First-principles data

compound; space group; case; experiment; theory; remark; result
Sn5Ge3; P-43m; +2.4% biaxial strain in the (001) plane, other dimensions held; -; GGA-PBEsol; -; "average distance from each atom to its closest neighbor 2.724 Å; minimum distance from Sn to its nearest neighbors 2.710 Å; longest Sn–X distance (X = first-shell neighbor) 2.821 Å"
Pt2Si; I4/mmm; +3.6% biaxial strain in the (110) plane; -; MACE-MPA-0 (machine-learned potential); doubtful; "strain-induced change in total energy 27.19 meV atom⁻¹; average in-plane stress (tensile positive) 7.980 GPa"
wurtzite GaP; -; -; GaP (F-43m): hole mass = 0.67 m_e (300 K); GGA-PBEsol; -; hole effective mass mh* harmonically averaged over directions 0.257 m0
ilmenite-type SnMnO3; -; -1.5% biaxial strain in the (0001) plane; -; GGA-PBE; doubtful: the gap is so narrow that the bands may be crossed or inverted; theoretical min. direct gap 0.174 eV
Al3P2As; Imm2; -; -; GFN1-xTB (tight binding); -; volume per atom 21.4 Å³/atom
TaLi3As2Cl2; Fmm2; at 3 GPa; -; PET-MAD-S 1.6 (machine-learned potential); -; volume per atom 17.1 Å³/atom
In6AlP5As2; R3m; +3% biaxial strain in the (0001) plane, other dimensions held; -; GGA-PBEsol; -; "average distance from each atom to its closest neighbor 2.564 Å; minimum distance from In to its nearest neighbors 2.568 Å; longest In–X distance (X = first-shell neighbor) 2.659 Å"
B2 LiF; -; -; LiF (Fm-3m): band gap = 14.2 eV; B3LYP; -; theoretical E_gap 10.64 eV
HfO2; P42/nmc; -; -; r2SCAN meta-GGA; doubtful: two programs disagree under PBEsol; hole effective mass mh* harmonically averaged over directions 1.267 m0
PdCrO2; C2/m; -1.5% uniaxial strain along [010]; -; DFT-LDA; -; volume per atom 10.3 Å³/atom
IrAl5; R-3c; -; -; BLYP; -; theoretical E_gap 0.00 eV
AlGaSb2; R3m; -1.5% uniaxial strain along [0001]; -; GGA-PBEsol; -; "lattice constant a 4.358 Å; lattice constant c 20.95 Å; crystallographic density Dx 4.919 g/cm^3; average distance from each atom to its closest neighbor 2.641 Å; minimum distance from Ga to its nearest neighbors 2.632 Å; longest Ga–X distance (X = first-shell neighbor) 2.654 Å"